Calculated properties

With perturbation theory (r2SCAN), we obtain for RbZr2N3 (P-3m1) (temperature: 300, bands: hse06, carriers: electrons, doping: 19) a high-frequency dielectric constant ε∞ used in the AMSET calculation of 7.1.
With r2SCAN+rVV10, we obtain for orthorhombic ordered GaSb₀.₅As₀.₅ (Pmn2₁) a ρ of 5.50 g/cm^3, an E_hull (compound itself excluded from the hull) of 42 meV per atom and a cohesive energy Ec of 3.26 eV atom⁻¹.
Calculations on tetragonal MnGe₂O₆ (P4₂/mnm) with r2SCAN+U yield a net magnetic moment μ of 0.3 μB per atom.
Calculations on rhombohedral PbGeTe₂ (R3m) with r2SCAN yield an incompressibility of 33 GPa.
With r2SCAN, we obtain for cubic CaY₂O₄ (Fd3̄m) a cell volume per atom of 16 A^3/atom.
Calculations on a (110) slab of tetragonal iron trialuminide (P4₂/mnm) (without spin polarization) with r2SCAN yield a surface energy γ of 2.0 J/m^2.
With r2SCAN, we obtain for cubic TaMn₂ (Fd3̄m) an average C_abs/V of a small sphere in water (λ = 400–700 nm) of 10.1 μm² per μm³.
With r2SCAN+rVV10, we obtain for triclinic Ca₃YCoHf₅Ti₅SnO₂₈ (P1) a shear modulus G of 96 GPa and a Young's modulus of elasticity of 245 GPa.
With r2SCAN, we obtain for orthorhombic Rb₂K₂CuCdSnAs (Pmma) a formation energy per atom of -0.3 eV atom⁻¹.
With r2SCAN+rVV10, we obtain for orthorhombic K₃CuMg₂Si₂O₈ (Pca2₁) an incompressibility of 64 GPa.
With r2SCAN+rVV10, we obtain for trigonal InZrS₃ (P3̄1m) a formation energy per atom of -1.3 eV atom⁻¹.
With r2SCAN+rVV10, we obtain for cubic Laves phase TaCr₂ a formation energy per atom of 0.0 eV atom⁻¹. Experimentally, it has a formation enthalpy of -27 kJ/mol (at 298 K, from earlier thermochemical measurements).
Calculations on hexagonal plutonium diboride (P6/mmm) with r2SCAN yield a formation energy per atom of -0.5 eV atom⁻¹.
With r2SCAN, we obtain for rutile-type vanadium(II) fluoride a computed band-gap energy of 2.1 eV.
With Boltzmann equation in PET-MAD, on a structure that the potential relaxed and DFT didn't, we obtain for cubic SrCdSi (F4̄3m) (temperature: 300) a Tr(κL)/3 at room temperature (BTE, ML interatomic potential) of 1.67 W/m-K, a lattice thermal conductivity along the most conductive direction at room temperature from the Boltzmann transport equation with a machine-learned potential of 1.67 W/m-K, a κL along the lowest-κ direction at room temperature (MLIP, BTE) of 1.67 W/m-K, a κL,max/κL,min at room temperature (MLIP, BTE) of 1.00, an average lattice thermal conductivity without isotope scattering at room temperature from the Boltzmann transport equation with a machine-learned interatomic potential of 1.69 W/m-K and a phonon ⟨Γ/ω⟩ at room temperature (MLIP, BTE) of 4.67 %.
With PBEsol, we obtain for trigonal Li₃CaMg₂C₃P₃ (P3̄m1) a formation energy per atom of -0.6 eV atom⁻¹.